Computed values

mBJ predicts that LaY3Pd4O10 (Pm) (+2.4% biaxial strain in the (001) plane, other dimensions held) has a calculated electronic band gap of 1.5 eV.
LDA predicts that SnMn2Te4 (No. 65) (remark: not the ground state) has a calculated electronic band gap of 0.0 eV.
HSE06 gives ZrSeTe (No. 12) (under uniaxial strain of -1.6% in the [100] direction) (remark: doubtful) a calculated electronic band gap of 0.2 eV.
HSE06 predicts that palmierite-type Ba3Nb2O8 (R-3m) (-0.8% biaxial strain in the (0001) plane) has a calculated electronic band gap of 6.2 eV.
LAK gives Mg2GeSiAs4 (No. 82) a calculated electronic band gap of 1.7 eV.
HISS gives FeCo3 (R-3m) a calculated electronic band gap of 0.0 eV.
HSE06 gives AgLaMgGe2 (No. 22) a calculated electronic band gap of 0.0 eV.
HSE06 predicts that Sr2AuBiO6 (C2/m) has a calculated electronic band gap of 3.0 eV.
r²SCAN gives Mg4CsP3 (No. 123) a calculated electronic band gap of 1.8 eV.
PBEsol gives PbSnSSe (R3m) (+0.8% uniaxial strain along [1-100]) a calculated electronic band gap of 0.0 eV.
HSE06 gives CuAuTiMg (No. 216) a calculated electronic band gap of 0.0 eV.
HSE06 predicts that Al3Cu6SrBa2 (No. 12) has a calculated electronic band gap of 0.0 eV.
r²SCAN gives Pd2LaMgSi (No. 119) (at the lattice parameters of MgLaPd2Ga) a calculated electronic band gap of 0.0 eV.
M06-2X predicts that GaAuBe2Se4 (No. 121) has a calculated electronic band gap of 4.9 eV.
HSE06 gives CaPd2AsP3 (Imm2) (+2.4% biaxial strain in the (001) plane) a calculated electronic band gap of 0.0 eV.
HSE12+SOC predicts that Hf2Ge (I4/mcm) has a calculated electronic band gap of 0.0 eV. In the lab, it shows a band gap of 0 eV (metallic, no gap).